Task: estimate the v2-sregTM result for titanium zirconium oxide (TiZrO4) (space group C2/m) (+3% strain along the [001] axis, no transverse cell relaxation).
Answer: hole eff. mass (directional harmonic avg.) 2.337 m_e

Q: What does HSE06 hybrid DFT give for nickel germanide (Ni7Ge) (space group Fm-3m) (remark: doubtful: it includes the strain energy of another functional's geometry)?
A: The E_f is -0.2 eV atom⁻¹.

Q: What does DFT (PBEsol) give for Sc2Ni11AuIn2 intermetallic (space group I4/mmm)?
A: The net magnetic moment μ is 0.1 Bohr magnetons per atom.

Q: What does r2SCAN meta-GGA give for Ti7Mn2 intermetallic (space group C2/m) ((001) in-plane biaxial strain of +0.8%)?
A: The D(E) averaged from about 0.2 eV below to about 0.2 eV above E_F is 0.910 states/eV per atom, the strain-induced change in total energy is 1.509 meV atom⁻¹ and the average in-plane stress (σ_xx + σ_yy)/2 (tensile > 0) is 2.084 GPa.

Q: What does MGGAC give for rubidium gold fluoride (RbAuF6) (space group R-3) ((0001) in-plane biaxial strain of -0.5%)?
A: The theoretical smallest direct gap is 3.219 eV.

Q: What does TASK give for Ti3Nb3CN5 (space group P3m1)?
A: The D(E) averaged from about 0.4 eV below to about 0.4 eV above E_F is 0.426 states/eV per atom.

Q: What does DFT (PBEsol) give for cesium lithium iron sulfide (CsLiFeS2) (space group Cmme) (120° spiral spin structure)?
A: The maximum local spin moment is 2.870 μ_B.

Q: What does TPSS give for LiBi intermetallic (space group P63/mmc)?
A: The atomic volume is 23 Å³ per atom.

When SiO2 (P3221) is measured, the volume is 12.58 Å³/atom (298 K, diffraction).
Q: What does non-SCC DFTB (tight binding) give for SiO2 (space group P21/c)?
A: The atomic volume is 15 Å³ per atom.

When PbF2 (cubic, Fm-3m) is measured, the band gap is 5.0 eV.
Task: estimate the DFT (PBEsol) result for alpha-lead fluoride.
Answer: theoretical smallest direct gap 4.462 eV

Task: estimate the TM result for zinc nitride (space group R-3c).
Answer: atomic volume 11 Å³ per atom

Q: What does PET-OMat-S (machine-learned potential) give for titanium tantalum germanide (TiTa2Ge6) (space group C222) (+0.8% uniaxial strain parallel to [001])?
A: The atomic volume is 16 Å³ per atom.

Task: estimate the r²SCAN+SOC result for indium gallium sulfide (In2GaS) (space group Cmcm) ((010) in-plane biaxial strain of -2%).
Answer: D(E) averaged from about 0.2 eV below to about 0.2 eV above E_F 0.325 states/eV per atom

Task: estimate the DFT (PBEsol) result for MnP-type SnPd (-0.8% uniaxial strain parallel to [010]).
Answer: D(E) averaged from about 0.2 eV below to about 0.2 eV above E_F 0.238 states/eV per atom

Q: What does r2SCAN meta-GGA give for Y4Au2InGa intermetallic (space group R-3m)?
A: The ρ_calc is 8.068 g cm⁻³, the average distance from each atom to its closest neighbor is 3.081 Å, the cell length a is 5.140 Å, the length of lattice vector c is 25.21 Å and the average distance from the Au site to its 14 nearest neighbors is 3.364 Å.

Q: What does HSE06 hybrid DFT give for RhCuF6 (space group C2/m) (C2/m order with 33% unlike pairs)?
A: The maximum local spin moment is 1.290 μ_B.

Task: estimate the r²SCAN+D3(BJ)-ATM result for titanium molybdenum germanide (Ti2MoGe2) (space group P4/mbm).
Answer: E_f -0.6 eV atom⁻¹

Q: What does PBEsol+D3 give for vacancy-ordered double perovskite Rb2SeBr6 (pressure: 8 GPa)?
A: The electron effective mass is 0.21 m_e.

Task: estimate the LMBJ result for MnCl2 (space group P4/nbm) (remark: doubtful).
Answer: hole eff. mass (directional harmonic avg.) 6.121 m_e

Q: What does DFT-LDA give for cesium cobalt oxide (CsCoO2) (space group Fd-3m) (remark: doubtful: it includes the strain energy of another functional's geometry)?
A: The E_f is -1.4 eV atom⁻¹.

Q: What does DFT (PBEsol) give for Pt2Cu2Ga intermetallic (space group R-3m)?
A: The lowest optical-branch frequency at the BZ center (negative for an imaginary mode) is 49.84 cm-1.

Q: What does r2SCAN meta-GGA give for MnFe2Co4Ni2 intermetallic (space group P3m1) (remark: doubtful: it includes the strain energy of another functional's geometry)?
A: The E_f is 0.1 eV atom⁻¹.

In experiments on unstrained IrCr3 (Pm-3n), the band gap is 0 eV (a metal, no gap).
Q: What does r2SCAN meta-GGA give for A15 IrCr3 ((001) in-plane biaxial strain of -1.5%)?
A: The theoretical bandgap energy is 0.0 eV.

Task: estimate the HSE06 hybrid DFT result for bilayer strontium ruthenate (space group I4/mmm) (+1.8% shear deformation between [110] and [001]).
Answer: D(E) averaged from about 0.4 eV below to about 0.4 eV above E_F 0.170 states/eV per atom, electron spin polarization in an energy window around E_F -96.72 %, maximum local spin moment 1.254 μ_B, strain-induced change in total energy 0.924 meV atom⁻¹ and stress in shear 1.258 GPa